Simulation summary

We ran HSE06 on BaGa$_{2}$GeS$_{6}$ [P1, #1] and found that its calculated min. direct gap is 3.85 eV. When BaGa2GeS6 (R3) is measured, the band gap is 3.37 eV.
We ran r2SCAN on LaBN$_{2}$ [P2$_{1}$, #4] and found that its V/N is 13.2 Å³/atom. When LaBN2 (P-1) is measured, the volume is 12.64 Å³/atom (diffraction).
We ran r2SCAN on CdGeS$_{3}$ [I-42d, #122] and found that its magnetic moment is 0.00 μB per atom.
When Ag2Te3 [C2] is calculated with r²SCAN, of the electrons alone, at long wavelengths, the birefringence is 2.034 and the n is 4.410.
When CaCo$_{2}$Ge$_{2}$ [I4/mmm, #139] (wavelength: 633, thickness: 10) is calculated with PBEsol, the C*$_{ab}$ is 7, the flat-surface solar absorptance is 47 %, the T$_{vis}$ (10 nm film) is 34 % and the spectral width of the hyperbolic region is 0.00 eV.
We ran phonons alone in r²SCAN, at 300 K on TiAlB$_{4}$ [P6/mmm, #191] and found that its r2SCAN electron mean free path at 300 K is 11.0 nm.
We ran PBEsol on Tl2As [P-62m] and found that its ΔH$_{f}$ is 0.07 eV/atom.
We ran r2SCAN on CdIn$_{2}$SiP$_{4}$ [I-42m, #121] and found that its electronic contribution to the dielectric constant from r2SCAN is 9.62.
We ran r2SCAN on L12 YPt$_{3}$ and found that its calculated E$_{g}$ is 0.00 eV.
When TlBa$_{2}$TaO$_{6}$ [R-3, #148] is calculated with r2SCAN, the density ρ is 8.40 g/cm³, the formation energy ΔE$_{cp}$ relative to the most competing phases is -38 meV atom⁻¹ and the atomization energy per atom is 5.79 eV/atom.
When PN$_{2}$H [R3, #146] is calculated with HSE06, the calculated E$_{g}$ is 6.85 eV.
We ran PBEsol on Mg2PdAl [P63/mmc] and found that its magnetic moment is 0.00 μB per atom.
We ran r2SCAN on GaNbO$_{3}$ [R-3, #148] and found that its density ρ is 4.22 g/cm³ and its atomization energy per atom is 5.76 eV/atom.
We ran r²SCAN+rVV10 on Ta$_{5}$O$_{11}$ [P-4m2, #115] and found that its V/N is 12.7 Å³/atom.
When CsLiCl2 [C2/c] is calculated with PBEsol, the density ρ is 3.02 g/cm³.
When SrPb$_{2}$Sn [P3m1, #156] (species: O2) is calculated with r2SCAN, the exothermicity of the O$_{2}$ uptake reaction is 8.28 eV per molecule and the relative mass taken up as O$_{2}$ in the first step is 0.9 %.